Computed values

compound	space group	case	theory	remark	result	experimental value
CoAl3O6	#146	-	HSE06	-	computed smallest direct band-gap energy E_g,dir 4.82 eV	-
NaPa4	P4/nmm	-	r2SCAN	-	mass per unit volume 11.51 g cm⁻³; cohesive energy E_c 5.08 eV atom⁻¹; density of states at the Fermi level 2.025 per eV per atom	-
layer of wurtzite-phase GaN 16 micrometres thick containing 4 × 10¹⁵ dopants per cubic centimetre	-	-	PBEsol	-	ΔE vs. binaries 0.0 meV per atom	-
Lu2O2S	#194	-	r2SCAN	-	net magnetic moment μ 0.00 Bohr magnetons per atom	-
threefold vacancy beside Nb and Si in HfO2 at Δμ(O) = −3 eV	-	-	HSE06	Fermi level 2 eV below the conduction edge	E_form 4.81 eV	-
WTc2Ga	Fm-3m	-	r2SCAN+rVV10	-	net magnetic moment μ 0.00 Bohr magnetons per atom	-
TiCd	P4/nmm	(001) surface	PBE	-	vacuum work function 4.02 eV	-
Na3Cu3Se2S	#63	-	HSE06	-	computed smallest direct band-gap energy E_g,dir 1.36 eV	-
ScNi2Zn	#225	-	r2SCAN	-	volume per atom 13.4 A^3/atom	-
CsSn2O2F5	#65	-	r2SCAN+rVV10	-	electron DOS mass 0.56 mₑ; m*_e along the lightest axis 0.43 mₑ; electron effective mass in the heaviest direction 0.92 mₑ; interband spacing to the next-higher band at the electron band edge 2.94 eV; hole DOS mass 18.99 mₑ; lowest hole effective mass in any crystal direction 3.45 mₑ	-
LiSbO2	#15	-	HSE06	-	computed energy gap 2.77 eV	-
antifluorite Li2Se	-	-	r2SCAN+rVV10	-	volume per atom 17.7 A^3/atom	volume 18.05 Å³/atom (diffraction)
CaPb3	Pm-3m	(100) surface	r2SCAN+rVV10	-	surface energy 0.64 J/m2	-
YAgPo2	#113	-	r2SCAN+rVV10	-	volume per atom 31.3 A^3/atom	-
Pb4Sn2Ta2O13	#44	-	r2SCAN+rVV10	-	volume per atom 14.2 A^3/atom	-
CaAcSi2	Pmmn	-	r2SCAN	-	formation energy -0.61 eV atom⁻¹	-
Ag2MgF4	I4/mmm	gap: HSE06, wavelength: 589, thickness: 500	HSE06, changed by as much as spin-orbit coupling changes PBE's	-	computed electronic band gap E_g with SOC included 3.33 eV	-
KZnP	#194	(0001) slab	r2SCAN+rVV10	-	surface energy 0.62 J/m2	-
CaPb(BO3)2	#148	-	HSE06+D3	-	formation energy -2.27 eV atom⁻¹	-
YPtSb	#216	(110) slab	r2SCAN	-	surface energy 1.24 J/m2	-
Cu3PS4	#186	-	r2SCAN+rVV10	-	net magnetic moment μ 0.00 Bohr magnetons per atom	-
Na2IrB	#164	-	r2SCAN	-	net magnetic moment μ 0.00 Bohr magnetons per atom	-
SrNdNi2	#160	-	r2SCAN	-	volume per atom 26.7 A^3/atom	-
SrCu4As2	#166	(10-17) slab	PBE	-	surface energy 0.70 J/m2	-
GdNi5	#191	-	r2SCAN	-	formation energy -0.27 eV atom⁻¹	formation enthalpy -165 kJ/mol (powder, direct synthesis calorimetry)
AlGaAs2 (1.55 µm, 1e15 cm⁻³ doping)	-	-	golden-rule ionisation rates on PBE orbitals with energies matched to HSE06	-	electron ionisation threshold energy 3.28 eV	-
HgHf2TiS6	#189	-	a learned potential, on a structure that the potential relaxed and DFT didn't	-	mean atomic volume of the structure optimised with a machine-learned potential and not with DFT 24.66 A^3/atom; E_f (MLIP energy and geometry, not DFT-relaxed) -1.429 eV atom⁻¹; energy relative to competing phases from a machine-learning potential, on a geometry optimized with the potential but not with DFT 75 meV per atom	-
Ba2EuO3	#164	-	PET-OMat, on slabs that it relaxed and DFT didn't	-	weighted surface energy of the Wulff shape (slabs relaxed by MLIP only) 0.24 J/m2; area fraction of the dominant facet family in the Wulff shape (slabs relaxed by MLIP only) 100 %; equilibrium crystal shape (ECS) flatness with MLFF-only slab relaxation 1; elongation of the equilibrium crystal shape from slabs relaxed only with a machine-learning interatomic potential 1.02; equilibrium morphology sphericity from slabs optimized solely with a machine learning force field 0.81	-
NaLuTe2	#164	-	r2SCAN	-	formation energy -1.49 eV atom⁻¹	-
CaPd3	Pm-3m	-	PBE	-	volume per atom 17.6 A^3/atom	-
TlPd2Te3	R-3m	-	r2SCAN+rVV10	-	formation energy -0.38 eV atom⁻¹	-
CsLiWO4	#159	-	r2SCAN	-	volume per atom 19.5 A^3/atom	-